MACE-MPA-0+D3(BJ) (machine-learned potential) run on copper aluminum titanium oxide CuAlTi2O6 [R3], ε_[1-100] = -1%, uniaxial (remark: without LO-TO splitting) finished: highest zone-center phonon frequency = 699 cm⁻¹
DFT (PBEsol) run on barium iron hafnium oxide BaFe2HfO6 [P4/mmm] finished: formation energy = -2.07 eV per atom
DFT (PBE) run on lanthanum zinc gallium arsenide LaZn2GaAs [P4/nmm] finished: volume = 20.5 Å³ per atom
DFT (PBEsol) run on La3FeAl2O9 [P4/mmm], -2.4% biaxial strain in the (001) plane finished: volume = 10.5 Å³ per atom
vdW-DF-C09 run on rubidium tin fluoride Rb2SnF6 [P-3m1] (remark: doubtful: it includes the strain energy of another functional's geometry) finished: formation energy = -2.92 eV per atom
LAK run on CNbSiTa [R3m] finished: density of states within about 0.2 eV of the Fermi level = 0.627 states/eV per atom, mean Fermi velocity = 5.138 10⁵ m/s
DFT (PBEsol) run on lead hafnium titanium oxide Pb2HfTiO6 [P4/mmm] finished: formation energy = -2.51 eV per atom
PW91 run on ZrWMo2N4 [P-3m1], +2.4% biaxial strain in the (0001) plane finished: density of states within about 0.2 eV of the Fermi level = 0.424 states/eV per atom
MACE-MPA-0 (machine-learned potential) run on Ge3Si3N8 [Cc] finished: bulk modulus = 182 GPa
DFT (PBEsol) run on BiO4Sb [Cmmm] finished: lowest optical phonon at the zone centre (negative if imaginary) = 65.95 cm⁻¹, mean electronic relative permittivity = 6.422, long-wavelength refractive index (mean over directions) = 2.534
r2SCAN meta-GGA run on ZrSe2 [P21/c] finished: theoretical smallest direct gap = 0.850 eV [experiment: ZrSe2 (P-3m1): smallest direct gap = 1.61 eV]
PET-OMAD-S (machine-learned potential) run on MgAg6Cl8 [Fm-3m], -0.8% biaxial strain in the (110) plane finished: volume = 21.2 Å³ per atom
DFT (PBE) run on cubic BaZrO3 [Pm-3m], +3% biaxial strain in the (001) plane finished: lowest optical phonon at the zone centre (negative if imaginary) = -83.49 cm⁻¹, mean electronic relative permittivity = 4.891 [experiment: unstrained BaZrO3 (Pm-3m): electronic permittivity = 4]
DFT (PBEsol) run on Mn-Co-Ni compound MnCoNi2 [R3m] finished: net magnetic moment = 1.54 μB per atom
DFT (PBEsol) run on V2Re3CoGa2 [R3m], on the lattice of V2Mn3CoGa2 finished: mean distance to the nearest neighbour = 2.424 Å, mean distance from the Re site to its first shell of neighbours = 2.550 Å
DFT (PBEsol) run on chalcopyrite CuGaS2 [I-42d] finished: volume = 18.3 Å³ per atom [experiment: volume = 18.72 Å³/atom (diffraction)]